ZrV2C2 (Immm) was studied in GGA-PBEsol, where its mean density of states in a window of roughly ±0.2 eV centred on EF equals 0.367 states/eV per atom, its GH equals 144.4 GPa, its Young's modulus (Voigt–Reuss–Hill average) equals 350.9 GPa, its Poisson's ratio from the Hill-averaged bulk and shear moduli equals 0.215, its longitudinal wave speed cL in a polycrystal equals 8.153 km/s and its polycrystalline transverse sound velocity equals 4.912 km/s. rutile VO2 (P4_2/mnm) was studied in PBEsol+U, where its mean density of states in a window of roughly ±0.2 eV centred on EF equals 0.544 states/eV per atom, its spin polarization P close to the Fermi level equals 100 % and its maximum atom-resolved spin moment equals 1.174 Bohr magnetons. Within LDA, CeCu2Al3 (P6/mmm) is found to have a mean density of states in a window of roughly ±0.2 eV centred on EF of 1.195 states/eV per atom, a spin polarization P close to the Fermi level of 38.49 % and a maximum atom-resolved spin moment of 0.336 Bohr magnetons. CrBiO3 (Pm-3m) (on the lattice of TiBiO3) was studied in WC, where its mean density of states in a window of roughly ±0.2 eV centred on EF equals 0.217 states/eV per atom, its spin polarization P close to the Fermi level equals 72.07 % and its maximum atom-resolved spin moment equals 2.228 Bohr magnetons. In experiments on unstrained CrBiO3 (monoclinic distorted perovskite, C2/c), the ordered moment is 2.55 μB (powder, for Cr, neutron diffraction). Within SCAN, Mo2Pt3 (P3m1) (at 12 GPa) is found to have a mean density of states in a window of roughly ±0.2 eV centred on EF of 0.786 states/eV per atom. Ta3B4 (Immm) was studied in optB88-vdW, where its mean density of states in a window of roughly ±0.2 eV centred on EF equals 0.266 states/eV per atom. Within PBEsol+SOC, FeB (P-6m2) is found to have a mean density of states in a window of roughly ±0.2 eV centred on EF of 0.449 states/eV per atom. Within r²SCAN, Nb2PtPd3 (Pmm2) (+1.5% biaxial strain in the (100) plane) is found to have a mean density of states in a window of roughly ±0.2 eV centred on EF of 0.593 states/eV per atom, a strain energy Es of 8.156 meV atom⁻¹ and a mean in-plane stress σ∥ (positive = tensile) of 5.614 GPa. MgZrAg (P4/nmm) was studied in LDA, where its mean density of states in a window of roughly ±0.2 eV centred on EF equals 0.406 states/eV per atom. Cu3AsS4 (P-43m) (+3% uniaxial strain along [001]) was studied in r²SCAN, where its mean density of states in a window of roughly ±0.2 eV centred on EF equals 0.282 states/eV per atom, its strain energy Es equals 3.005 meV atom⁻¹ and its uniaxial stress (tension positive) equals 1.723 GPa. Mg4GaPb5 (P4/mmm) was studied in r²SCAN, where its mean density of states in a window of roughly ±0.2 eV centred on EF equals 0.407 states/eV per atom. Within GGA-PBEsol, Zr3ReAl3Si2 (P-62m) is found to have a mean density of states in a window of roughly ±0.2 eV centred on EF of 0.554 states/eV per atom. Within HSE12, NbMoCu3Al3 (Pmm2) (+2.4% uniaxial strain along [001]) is found to have a mean density of states in a window of roughly ±0.2 eV centred on EF of 0.302 states/eV per atom. Within mTASK, Ti4NiGaN2 (P-6m2) is found to have a mean density of states in a window of roughly ±0.2 eV centred on EF of 0.592 states/eV per atom. ordered Mg0.5Cd0.5Pt2Ga (Cmmm) was studied in HSE, where its mean density of states in a window of roughly ±0.2 eV centred on EF equals 0.197 states/eV per atom. BaCuAg2In (I4mm) (+3% uniaxial strain along [001], other dimensions held) was studied in r²SCAN, where its mean density of states in a window of roughly ±0.2 eV centred on EF equals 0.504 states/eV per atom, its strain energy Es equals 4.400 meV atom⁻¹ and its uniaxial stress (tension positive) equals 1.903 GPa.